MgO$_{6}$Sn$_{2}$Zn [R3] was studied in GW (G₀W₀@PBE), where its computed E$_{g}$ equals 3.88 eV. CCu$_{2}$N$_{2}$ [I4/mmm] was studied in GW (G₀W₀@PBE), where its computed E$_{g}$ equals 0.98 eV. Within HSEsol, AsBiGaIn [P3m1] is found to have a computed E$_{g}$ of 0.00 eV. β-NaS (+3% (11$\bar{2}$0) biaxial strain, out-of-plane dimension fixed) was studied in HSE06@PBE, where its computed E$_{g}$ equals 2.24 eV. Within HSE06, rock-salt HRb is found to have a computed E$_{g}$ of 3.92 eV. Experimentally, it has an optical gap of 4.91 eV (at an unstated temperature, by optical transmission). GeO$_{8}$Zr$_{3}$ [Cmmm] was studied in HSE06@PBE, where its computed E$_{g}$ equals 4.05 eV. BaHfO$_{6}$SrZr [Pmmm] was studied in optB88-vdW, where its computed E$_{g}$ equals 3.36 eV. Mo$_{5}$Ti [P2/m] was studied in PBE, where its computed E$_{g}$ equals 0.00 eV. Within r2SCAN+rVV10, La$_{5}$LuO$_{9}$ [P3m1] is found to have a computed E$_{g}$ of 4.12 eV. Within PBEsol, AlGaO$_{3}$ [R3c] is found to have a computed E$_{g}$ of 3.88 eV. Measurements on AlGaO3 (alloy, R-3c) find a band gap of 6.45 eV (film, XPS energy-loss onset). Within r2SCAN, B$_{2}$CNi$_{2}$Y [I4/mmm] (under biaxial strain of +1% in the (001) plane) is found to have a computed E$_{g}$ of 0.00 eV. When unstrained B2CNi2Y (I4/mmm) is measured, the band gap is 0 eV (a metal, no gap). Within HSE06@PBE, a 2D slab of BiGeS$_{4}$Sb (biaxially strained in plane by +2%) is found to have a computed E$_{g}$ of 1.00 eV.